DFT results

fcc Pd, at 6 gigapascals by DFT-PBEsol → C44 87.09 GPa, polycrystalline Poisson's ratio ν (Hill average) 0.382, polycrystalline longitudinal sound velocity 5.031 km/s, transverse wave speed c_T in a polycrystalline solid 2.196 km/s, Debye temperature derived from elastic moduli 305.3 K [experiment: Pd (Fm-3m) at ambient pressure: Poisson's ratio = 0.39 (296 K, annealed), Debye temperature = 274 K (low-temperature value); Pd (cubic, Fm-3m) at ambient pressure: C44 = 72 GPa (single crystal, 298 K, adiabatic); Pd (fcc, Fm-3m) at ambient pressure: longitudinal speed of sound = 4540 m/s (293 K), transverse speed of sound = 1900 m/s]
C (space group Fd-3m), -2% biaxial strain in the (001) plane by GW (G0W0 from PBE) → calculated smallest valence-to-conduction band gap at the same k-point 7.237 eV [experiment: unstrained C (Fd-3m): smallest direct gap = 7.3 eV (ultraviolet reflectance with Kramers-Kronig analysis)]
InGaN2 (space group R-3m), -2% biaxial strain in the (0001) plane by HSE06@PBE → calculated band-gap energy 1.78 eV [experiment: In0.5Ga0.5N (alloy, wurtzite, P63mc): band gap = 1.75 eV (film, 295 K, optical absorption)]
Ge2SiC (space group P-4m2), -1% uniaxial strain along [001] by DFT-PBEsol → transverse wave speed c_T in a polycrystalline solid 3.974 km/s, Debye temperature derived from elastic moduli 517.9 K
ordered Cs0.75K0.25F (space group Pm-3m) by DFT-PBEsol → calculated band-gap energy 5.15 eV
BN (space group F-43m), -1% uniaxial strain parallel to [110] by non-SCC DFTB (tight binding) → energy difference ΔE with respect to the unstrained lattice 1.355 meV per atom, axial stress under uniaxial loading (tensile positive) -6.960 GPa
NbHfCN (space group P4/mmm) by DFT-r2SCAN → average volume per atom 11.5 A^3/atom
Ti2CIn (space group P63/mmc) by PW91+SOC → mean density of states in a window of roughly ±0.2 eV centred on E_F 0.310 states/eV per atom
HfZn3 (space group Fm-3m) by DFT-PBEsol → bulk resistivity at room temperature 21.4 μΩ-cm
MgZnSSe (space group P3m1), at 6 GPa by HSE06@PBE → calculated smallest valence-to-conduction band gap at the same k-point 3.009 eV
HfNbC2 (space group P-6m2) by PBEsol+SOC → average volume per atom 12.1 A^3/atom
β1-Cu3Al (space group Fm-3m) by vdW-DF-C09 → mean density of states in a window of roughly ±0.2 eV centred on E_F 0.264 states/eV per atom, mean carrier speed at the Fermi energy 11.91 10⁵ m/s
Al2BAs3 (space group I-4m2), (110) plane strained biaxially by -0.5% by PBEsol+D3(BJ) → energy difference ΔE with respect to the unstrained lattice 0.415 meV per atom, average of the two in-plane principal stresses (tension taken as positive) -0.697 GPa
BaCu2S2 (space group I4/mmm) by DFT-PBE → calculated smallest valence-to-conduction band gap at the same k-point 0.521 eV [experiment: BaCu2S2 (α, Pnma): band gap = 2.3 eV]
zinc-blende GaAs (space group F-43m) by DFT-PBE → average volume per atom 24.0 A^3/atom [experiment: volume = 22.59 Å³/atom (diffraction)]
Zn2STe (space group P-4m2), +3% biaxial strain in the (001) plane by DFT-PBEsol → C33 68.91 GPa, C44 36.47 GPa, energy difference ΔE with respect to the unstrained lattice 8.905 meV per atom, average of the two in-plane principal stresses (tension taken as positive) 2.161 GPa, polycrystalline Poisson's ratio ν (Hill average) 0.291, polycrystalline longitudinal sound velocity 4.256 km/s
ordered Ga0.5Al0.5N (space group R3m) by DFT-PBEsol → calculated smallest valence-to-conduction band gap at the same k-point 2.641 eV
cubic LuH2 by WC → mean density of states in a window of roughly ±0.2 eV centred on E_F 0.193 states/eV per atom, mean carrier speed at the Fermi energy 7.164 10⁵ m/s
hexagonal close-packed Re, (0001) plane strained biaxially by -1.2% by AM05 → mean density of states in a window of roughly ±0.2 eV centred on E_F 0.732 states/eV per atom, energy difference ΔE with respect to the unstrained lattice 11.54 meV per atom, average of the two in-plane principal stresses (tension taken as positive) -10.70 GPa
TaWMoRu (space group F-43m) by AM05 → mean density of states in a window of roughly ±0.2 eV centred on E_F 0.756 states/eV per atom, mean carrier speed at the Fermi energy 4.019 10⁵ m/s
ScNi2Ga (space group Fm-3m) by PET-OMAD-S (machine-learned potential) → polycrystalline longitudinal sound velocity 5.197 km/s, transverse wave speed c_T in a polycrystalline solid 2.452 km/s, Debye temperature derived from elastic moduli 347.3 K
TiCuAl2 (space group P4/mmm) by DFT-PBE → formation energy from the elements -0.33 eV/atom
vacancy-ordered double perovskite Cs2SnCl6, at 1.5 gigapascals by DFT-PBEsol (remark: without LO-TO splitting) → ω_max(Γ) 300 cm⁻¹ [experiment: Cs2SnCl6 (vacancy-ordered double perovskite, Fm-3m) at ambient pressure: highest zone-centre phonon = 308 cm⁻¹ (powder, Raman spectroscopy)]
Ga2AlP2N (space group I-4m2) by HSE06@PBE → calculated smallest valence-to-conduction band gap at the same k-point 1.508 eV